Computed values

- cubic CdAl₂ [Fm3̄m]: DFT (PBEsol) lowest optical phonon at the zone centre (negative if imaginary) 201.5 cm⁻¹
- tetragonal LiAu [P4/mmm], 3 + 3 superlattice: vdW-DF2 density of states within about 0.4 eV of the Fermi level 0.190 states/eV per atom
- orthorhombic GaAlPN [Pmm2]: DFT (PBEsol) (remark: without LO-TO splitting) highest zone-center phonon 578 cm-1
- wurtzite InAs [P6₃mc], -1.6% uniaxial strain along [0001]: DFT (PBEsol) computed band gap 0.0 eV [expt.: InAs (wurtzite, P63mc): band gap 0.48 eV (nanostructure, 10 K, polarized photocurrent spectroscopy)]
- orthorhombic ordered Hg₀.₂₅Zn₀.₇₅S₀.₂₅Te₀.₇₅ [Amm2]: MACE-MPA-0 (machine-learned potential) bulk modulus 45 GPa
- HgZnSe2 [I-42d], at 4.5 GPa: MACE-MPA-0 (machine-learned potential) volume 25 Å³/atom
- cubic VFeCoGe [F4̄3m]: DFT (r2SCAN) magnetic moment 0.5 μB/atom [expt.: VFeCoGe (alloy, Im-3m): saturation moment per atom 0.4481 μB (100 K, magnetization isotherm to 3 T)]
- tetragonal Rh₂NiIn₄ [I4/mmm]: optB86b-vdW formation energy -0.2 eV/atom
- tetragonal SiC [P4₂/mnm]: DFT (LDA) formation energy -0.2 eV/atom [expt.: SiC (phase not stated): formation enthalpy -65.3 kJ/mol, or -0.338 eV/atom (298 K, marked uncertain)]
- BeZn3Te2S2 [C2]: r2SCAN+D3(BJ) (remark: doubtful: it includes the strain energy of another functional's geometry) energy of mixing from BeZn3Te4 and BeZn3S4 in the I-42m structure 42.72 meV/atom
- monoclinic Ba₃SrCa₂S₆ [Cm]: DFT (PBEsol) (remark: doubtful) electron effective mass 0.42 m_e
- rhombohedral CdZn₂In₂O₆ [R3m], +1.5% biaxial strain in the (11-20) plane: SevenNet-0 (machine-learned potential) lowest optical phonon at the zone centre (negative if imaginary) 41.86 cm⁻¹
- Zn3IrAu2 [P4/mmm]: hybrid DFT (HSE06) lowest optical phonon at the zone centre (negative if imaginary) 51.10 cm⁻¹
- MgZnSb2O7 [C2]: DFT (PBEsol) mean electronic relative permittivity 3.856, long-wavelength refractive index (mean over directions) 1.964
- tetragonal ZnGa₆SiN₈ [P4̄2m]: DFT (PBEsol) (remark: without LO-TO splitting) highest zone-center phonon 798 cm-1
- rhombohedral Ir₂TiAl₄ [R3̄m]: DFT (r2SCAN) density of states within about 0.2 eV of the Fermi level 0.308 states/eV per atom
- orthorhombic Ta₃WCo₂ [Fmm2], -0.75% biaxial strain in the (001) plane: DFT (PBEsol) (remark: without LO-TO splitting) highest zone-center phonon 364 cm-1
- tetragonal ordered TiTa₀.₅Nb₀.₅N₂ [I4/mmm]: MACE-MPA-0 (machine-learned potential) formation energy -1.4 eV/atom
- tetragonal EuNiGe₃ [I4mm]: N12 computed band gap 0.0 eV [expt.: band gap 0 eV (metallic, no gap)]
- orthorhombic MnP [Cmcm]: DFT (PBEsol) volume 11 Å³/atom [expt.: MnP (Pnma): volume 12.34 Å³/atom (diffraction)]
- monoclinic Ba₂LaTaO₆ [C2/m], at 5 GPa: DFT (PBEsol) (remark: without LO-TO splitting) highest zone-center phonon 800 cm-1
- tetragonal RbF₂ [I4/mmm], +3% uniaxial strain along [100]: MS-PBEl volume 22 Å³/atom
- monoclinic ordered ZnS₀.₂₅Te₀.₇₅ [Cm]: DFT (PBEsol) transverse speed of sound in a polycrystal 2.172 km/s, elastic Debye temperature 245.2 K
- monoclinic Hg₃STe₂ [Cc]: DFT (r2SCAN) formation energy -0.2 eV/atom
- ZrTiPtS6 [P3m1]: evGW0@r2SCAN computed smallest direct gap 1.583 eV
- HfVGe4 [C2/m]: PET-OMat-S (machine-learned potential) formation energy -0.2 eV/atom
- monoclinic ordered Hf₁.₅Zr₀.₅N₂Se [Cm]: DFT (PBEsol) longitudinal speed of sound in a polycrystal 5.441 km/s, transverse speed of sound in a polycrystal 3.005 km/s, elastic Debye temperature 406.3 K
- orthorhombic La₄CuIn₃ [Pmm2]: DFT (r2SCAN) density of states within about 0.2 eV of the Fermi level 0.840 states/eV per atom
- trigonal BaGaSb [P3m1]: mTASK hole mass (harmonic mean over directions) 0.316 m_e
- tetragonal BaTiPb₂O₆ [P4mm]: SevenNet-l3i5 (machine-learned potential) volume 15 Å³/atom
- orthorhombic LiMgInO₃ [Imm2]: DFT (LDA) volume 10 Å³/atom
- dolomite-type BaB₂TiO₆ [R3̄]: hybrid DFT (HSE06) volume 12 Å³/atom [expt.: volume 11.92 Å³/atom (diffraction)]